DFT results

CHGNet 0.3.0 (machine-learned potential) run on Co₃Ti [I4/mmm, No. 139] finished: volume = 11.6 Å³/atom; vs experiment: Co3Ti (Pm-3m): volume = 11.38 Å³/atom (diffraction)
DFT-PBE run on Zn3CdF8 [Pm-3m] (remark: doubtful: the cell is unstable against strain in DFT) finished: elastic constant C11 = 217.8 GPa, elastic constant C12 = 55.28 GPa, elastic constant C44 = -40.13 GPa
DFT-PBEsol run on VZrTi₂Si₄ [Pmmm, No. 47] finished: density of states within about 0.2 eV of the Fermi level = 0.579 states/eV per atom
PET-OMat-S (machine-learned potential) run on Mo₂Hf₂CN₃ [P6̄m2, No. 187] finished: volume = 11.2 Å³/atom
MACE-MPA-0 (machine-learned potential) run on rhombohedral double perovskite TaBiBa₂O₆, uniaxial [11̄00] strain of +1% (remark: doubtful: the cells may differ in a second way, such as a distortion that only some of them made, so their differences needn't come from the stated change) finished: energy relative to the unstrained cell = 0.216 meV/atom, uniaxial stress, positive in tension = 1.007 GPa
PBE+D3(BJ) run on ZnSnO₂ [Pm, No. 6] finished: energy of formation = -1.19 eV/atom
HSE06@PBE run on SiO2 [P6222] finished: calculated band gap = 7.45 eV; vs experiment: SiO2 (phase not stated): band gap = 9.0 eV (300 K)
SevenNet-l3i5 (machine-learned potential) run on CuAuCl₂ [P4/mmm, No. 123] (remark: doubtful: it relaxed to a cell whose proportions differ from the given one's by over 8%) finished: volume = 29.1 Å³/atom
DFT-r2SCAN run on PbSnSeTe [R3m, No. 160] (remark: doubtful: it includes the strain energy of another functional's geometry) finished: energy of formation = -0.45 eV/atom
DFT-r2SCAN run on TiGeSi₂O₈ [Immm, No. 71], +2% (100) biaxial strain finished: volume = 9.1 Å³/atom
DFT-r2SCAN run on famatinite Cu3SbS4 [I-42m], -0.75% biaxial strain in the (001) plane (remark: doubtful) finished: density of states within about 0.2 eV of the Fermi level = 0.126 states/eV per atom
GW (G₀W₀@PBE) run on antifluorite Li₂S [Fm3̄m, No. 225], +1% (001) biaxial strain finished: calculated band gap = 4.94 eV
DFT-PBE run on rhombohedral LaGaO3 [R-3c], +0.75% uniaxial strain along [0001] finished: energy relative to the unstrained cell = 0.533 meV/atom, uniaxial stress, positive in tension = 1.782 GPa
DFT-PBEsol run on Tl₂SiF₆ [Fm3̄m, No. 225], -2% (111) biaxial strain finished: lattice constant a = 8.373 Å, density = 6.242 g/cm³, mean distance to the nearest neighbour = 1.980 Å, shortest distance from F to its first shell of neighbours = 1.704 Å, longest distance from F to its first shell of neighbours = 1.704 Å, strain normal to the (111) plane = 2.610 %; vs experiment: unstrained Tl2SiF6 (Fm-3m): density = 5.72 g/cm³; unstrained Tl2SiF6 (J1_1 (K2PtCl6 type), Fm-3m): a = 8.6 Å (diffraction)
DFT-r2SCAN run on ordered Mg₀.₅Zn₀.₅Se [P3m1, No. 156] finished: hole mass (harmonic mean over directions) = 0.411 m_e
DFT-PBE run on Mo [P6/mmm] (remark: doubtful: it includes the strain energy of another functional's geometry) finished: energy relative to the bcc structure = 409.2 meV/atom
DFT-HSE06 run on ilmenite TiCdO₃, biaxially strained by +2% in the (0001) plane, cell otherwise fixed finished: calculated smallest direct gap = 4.650 eV; vs experiment: TiCdO3 (R-3): band gap = 3.98 eV (film, 125.07 nm, UV-Vis transmission)
WC+SOC run on HfS₂, 2D sheet finished: hole mass (harmonic mean over directions) = 0.234 m_e
MACE-MPA-0 (machine-learned potential) run on BiScO₂Se [I4mm, No. 107] finished: energy of formation = -2.00 eV/atom
EAM (force field) run on Al₂NiCo [P3m1, No. 156] (remark: doubtful: it relaxed to a cell whose proportions differ from the given one's by over 8%) finished: elastic constant C44 = 38.79 GPa
DFT-PBE run on LiKHI [P4mm, No. 99], +1.5% (100) biaxial strain finished: lattice constant c = 7.076 Å, density = 2.485 g/cm³, mean distance to the nearest neighbour = 2.418 Å, shortest distance from K to its first shell of neighbours = 2.943 Å, longest distance from K to its first shell of neighbours = 2.943 Å, strain normal to the (100) plane = -0.215 %
SevenNet-0 (machine-learned potential) run on ordered In₀.₅Ga₀.₅Sb₀.₅As₀.₅ [I2₁2₁2₁, No. 24] finished: energy of formation = -0.19 eV/atom
DFT-PBEsol run on CoCs₂Se₂ [Ibam, No. 72], -1.6% (100) biaxial strain (remark: not the ground state) finished: largest spin moment on one atom = 2.147 μB, mean in-plane stress, positive in tension = -0.051 GPa
DFT-r2SCAN run on Co₆HfGe₄Si₂ [P6̄m2, No. 187], -1% (112̄0) biaxial strain finished: volume = 12.3 Å³/atom
DFT (LDA) run on CsMnP [P4/nmm], spins alternating (100) planes finished: density of states within about 0.4 eV of the Fermi level = 0.892 states/eV per atom, largest spin moment on one atom = 2.425 μB; vs experiment: CsMnP (P4/nmm): ordered moment = 3.55 μB (for Mn, at 5 K, by neutron diffraction, on a powder)
DFT-PBEsol run on TlNaSb₂Se₄ [C2/m, No. 12], uniaxial [001] strain of +1% finished: volume = 26.6 Å³/atom
DFT-r2SCAN run on WMoPt3Al7 [P312], -3% biaxial strain in the (11-20) plane finished: volume = 14.6 Å³/atom
DFT (LDA) run on ordered In₀.₄Al₀.₆N [R3m, No. 160], +2% (0001) biaxial strain finished: mean electron mass = 0.17 m_e
DFT-PBEsol run on rock-salt CdS [Fm-3m] finished: density = 6.098 g/cm³, mean distance to the nearest neighbour = 2.699 Å, lattice constant a = 5.399 Å, mean distance from the S site to its 6 nearest neighbours = 2.699 Å; vs experiment: a = 5.464 Å (powder); CdS (greenockite, hexagonal, P63mc): density = 4.82 g/cm³
DFT-PBE run on Co₆ZrGe₆ [P6/mmm, No. 191], biaxially strained by +3% in the (0001) plane, cell otherwise fixed finished: mean distance to the nearest neighbour = 2.479 Å, shortest distance from Ge to its first shell of neighbours = 2.459 Å, longest distance from Ge to its first shell of neighbours = 2.701 Å
DFT-PBE run on Co₉Mg₂Sr [P6₃/mmc, No. 194] finished: net moment = 1.14 μB/atom
DFT-PBEsol run on TiSiC₂ [R3m, No. 160], +1% (0001) biaxial strain (remark: without LO-TO splitting) finished: top optical phonon = 745 cm-1